Calculated properties

At the BLYP level, Fe4CoPt5 (space group P4/mmm) (remark: doubtful: it includes the strain energy of another functional's geometry) shows a formation energy of -0.12 eV/atom.
According to MACE-MPA-0 (machine-learned potential), AlNb2 (space group P63/mmc) has a formation energy of -0.18 eV/atom.
According to PBE+D3(BJ), Pt4SSe3Te4 (space group P3m1) has a formation energy of -0.38 eV/atom.
At the PET-MAD-S 1.6 (machine-learned potential) level, In2Ga5As7 (space group Cm) (Cm order with 33% unlike pairs) shows a formation energy of -0.41 eV/atom.
According to GGA-PBEsol, Hf2ZrVO8 (space group C2/m) has a formation energy of -3.18 eV/atom.
At the GGA-PBEsol level, Pt2In3Al (space group Cmmm) shows a formation energy of -0.55 eV/atom.
At the GGA-PBEsol level, NiFe (space group R-3m) shows a formation energy of 0.01 eV/atom.
At the GGA-PBE level, In4PAs3 (space group Pmm2) shows a formation energy of -0.23 eV/atom.
According to optB88-vdW, In8Te3Se3S2 (space group P3m1) has a formation energy of -0.48 eV/atom.
At the PET-OMat-S (machine-learned potential) level, Mn2CoCuSb2 (space group R3m) shows a formation energy of -0.04 eV/atom.
At the MACE-MPA-0 (machine-learned potential) level, Rb4SnO4 (space group P-1) shows a formation energy of -1.59 eV/atom.
At the WC level, wurtzite GaAs (space group P63mc) shows a formation energy of -0.32 eV/atom. In the lab, GaAs (F-43m) shows a formation enthalpy of -87.7 kJ/mol (298 K, tin solution calorimetry).
At the r²SCAN level, PtPd4RuSi3 (space group Pm) (remark: doubtful: it includes the strain energy of another functional's geometry) shows a formation energy of -0.59 eV/atom.
At the GGA-PBEsol level, PbAl2ZrO6 (space group I-42m) shows a formation energy of -2.68 eV/atom.
According to r²SCAN, SrLaZnSbO6 (space group F-43m) (remark: doubtful: it includes the strain energy of another functional's geometry) has a formation energy of -2.50 eV/atom.
At the optB88-vdW level, W2Ti2S3Se5 (space group Pm) (remark: doubtful: it includes the strain energy of another functional's geometry) shows a formation energy of -0.87 eV/atom.